MgZn4Se3Te2 (Cm), -1% biaxial strain in the (001) plane | r2SCAN meta-GGA (remark: without LO-TO splitting) | top zone-centre optical mode: 298 cm⁻¹
Au8MnTiSc2 (I4/mmm) | PBEsol+DMFT | calculated E_gap: 0.00 eV
NaSe (P63/mmc) | LAK | enthalpy of formation: -1.00 eV atom⁻¹ [experiment: formation enthalpy -193.9 kJ/mol (reaction calorimetry in liquid ammonia)]
AuAg9 (P4/mmm) | r2SCAN meta-GGA (remark: without LO-TO splitting) | top zone-centre optical mode: 160 cm⁻¹
GaInCa6O2 (Fm-3m), pressure: 2 GPa | HSE06 hybrid DFT | mean atomic volume: 21.8 Å3/atom
stannite-type InMn2CuSe4 | r2SCAN meta-GGA | maximum local spin moment: 4.354 μB
ZnCdMgTe3 (Imm2) | r2SCAN meta-GGA | lowest zone-center optical phonon frequency (negative if imaginary): 38.74 cm⁻¹ | κl,avg (300 K): 5.827 W m-1 K-1 | average κL at room temperature (isotopically pure): 5.992 W m-1 K-1
Ru2Ag (P-6m2) | r2SCAN meta-GGA | lowest zone-center optical phonon frequency (negative if imaginary): 44.24 cm⁻¹
β-Cu3Ti, ε_[100] = -1%, uniaxial | EAM (force field) | energy relative to the unstrained structure: 0.752 meV per atom | uniaxial tensile stress (negative in compression): -1.853 GPa
MnFr2I2Cl4 (I4/mmm), -0.5% (001) biaxial strain | DFT (PBEsol) | lowest zone-center optical phonon frequency (negative if imaginary): 32.68 cm⁻¹
beta-tellurium(VI) oxide, ε_[0001] = +3%, uniaxial | HSE06 hybrid DFT | calculated minimum direct energy gap: 2.630 eV
BiCuLi2S4 (I-42m) | DFT (PBEsol) | enthalpy of formation: -0.56 eV atom⁻¹
IrPt (P4/mmm) | N12 | mean atomic volume: 14.6 Å3/atom
HfSr2S4 (I4/mmm) | DFT (PBEsol) | bulk modulus B: 66 GPa
delta-Ni2Al3, uniaxial [11-20] strain of -3%, laterally clamped | HISS (remark: without LO-TO splitting) | top zone-centre optical mode: 406 cm⁻¹
RbSiH3 (silyl rubidium) (P21/m) | DFT-LDA | calculated minimum direct energy gap: 1.888 eV
ScVO4 (scandium orthovanadate) (P2/c) | HSE06 hybrid DFT | calculated E_gap: 3.35 eV [experiment: ScVO4 (I41/amd): optical gap 3.49 eV (77 K, lowest band of the luminescence excitation spectrum)]
alpha-bismuth sesquioxide, +0.8% (001) biaxial strain | r2SCAN meta-GGA | largest Bi–ligand distance in the first coordination shell: 2.829 angstrom | out-of-plane strain ε⊥ for the (001) orientation: -0.393 %
ZrCuGa (F-43m) | DFT (PBEsol) | bulk modulus B: 125 GPa
Al5AsSb4 (I-4), at 0.5 GPa | DFT (PBEsol) | mean atomic volume: 27.7 Å3/atom
Mg2RbCsAs2 (P4mm), constrained to the CsRbMg2P2 lattice | HSE06 hybrid DFT | calculated minimum direct energy gap: 2.151 eV
AgNa2P (Cmcm) | PET-OMAD-S+D3(BJ) (machine-learned potential) | enthalpy of formation: -0.33 eV atom⁻¹
La3Cs3Te5S (Cm) | DFT (PBEsol) | mean atomic volume: 40.1 Å3/atom
Al6CoLa (P4/mmm) | LAK | density of electronic states g(E) within roughly 0.2 eV on either side of the Fermi level: 0.400 states/eV per atom